| crystal | space group | case | theory | volume [Å³ per atom] | experiment |
|---|---|---|---|---|---|
| In3Te4 | R-3m, no. 166 | uniaxially strained by +0.75% along [1-100] | rVV10 | 32.5 | - |
| ordered In0.25Ga0.75Te0.75S0.25 | P3m1, no. 156 | ε_biax = -2% in the (0001) plane | r2SCAN+D3(BJ) | 28.6 | - |
| Li2ThSnSe4 | P2/m | - | DFT-PBEsol | 24.0 | - |
| ordered Sn0.4Si0.2Ge0.4 | Cm, no. 8 | - | DFT-HSE06 | 26.7 | - |
| CaZn3S4 | Amm2 | - | DFT-r2SCAN | 22.2 | - |
| Sr2PdO4 | Cmmm, no. 65 | - | WC | 16.6 | - |
| Mg3BN3 | P63/mmc | - | DFT-PBEsol | 12.4 | volume 12.46 Å³/atom (diffraction) |
| trigonal Se | P3121, no. 152 | ε_biax = -0.8% in the (11-20) plane | r2SCAN+rVV10 | 26.7 | unstrained Se (P3121): volume 27.26 Å³/atom (diffraction) |
| Sr2ZnMoO6 | I4/m, no. 87 | - | DFT-r2SCAN | 12.4 | volume 12.46 Å³/atom (diffraction) |
| ordered BaSe0.5Te0.5 | R-3m, no. 166 | - | DFT-PBEsol | 38.3 | - |
| Y2Ni2GeSi | P-6m2 | - | PET-OMat-S (machine-learned potential) | 18.2 | - |
| ordered LiIn0.5Ga0.5S2 | I-4, no. 82 | - | DFT-r2SCAN | 21.4 | - |
| Ba2CaSbBr2Cl | P4/mmm, no. 123 | - | optB88-vdW | 39.5 | - |
| ordered Sn0.5Ge0.5O2 | Cmmm, no. 65 | ε_biax = +3% in the (001) plane | DFT-PBEsol | 11.2 | - |
| ordered AlP0.25As0.75 | P-4m2, no. 115 | - | DFT-r2SCAN | 22.2 | - |
| Mg3PCl3 | Pm-3m | - | DFT-PBEsol | 20.0 | - |